First-principles data

Formula  Space group  Theory  Volume [A^3/atom]  lab value
V2Zn2Ga  Cmcm  r2SCAN  14.2  -
SrMg3Al8  P3m1  r2SCAN  19.8  -
Ti4Ta2Au3C3  C2/c  r2SCAN  14.1  -
Zr2NiZn16  R3m  r2SCAN  14.5  -
La3PdGe3  C2/m  r2SCAN  25.4  -
Np2O(PO4)2  Cmce  r2SCAN  15.5  -
Ca3BiP  C2/c  r2SCAN+rVV10  31.2  -
Cs3BiU2Se9  P-3m1  r2SCAN+rVV10  32.7  -
B2 YIn  Pm-3m  r2SCAN  26.5  volume = 27.65 Å³/atom (diffraction)
C8H20N6S2  Cc  r2SCAN+rVV10  9.0  -
CaAg3Fe4O12  Im-3  r2SCAN+U  10.7  -
C17H13ClN2O  P-1  r2SCAN+rVV10  10.4  -
CaY4Si3O13  P63  r2SCAN  12.2  -
SnAs2O7  P21/c  r2SCAN  14.0  -
Fe8Si  I4/mmm  r2SCAN  11.7  -
GdIrCu  Imma  r2SCAN  17.2  -